Experimentally, Mo2C (Pbcn) has a band gap of 0 eV (a metal, no gap). At the WC level, orthorhombic Mo₂C (Pbcn) shows a calculated bandgap of 0.00 eV.

At the DFT (PBE) level, rhombohedral GeSi₆C₇ (R3m) (+1% uniaxial strain along [11-20], other dimensions held) shows a calculated Eg (direct) of 3.084 eV.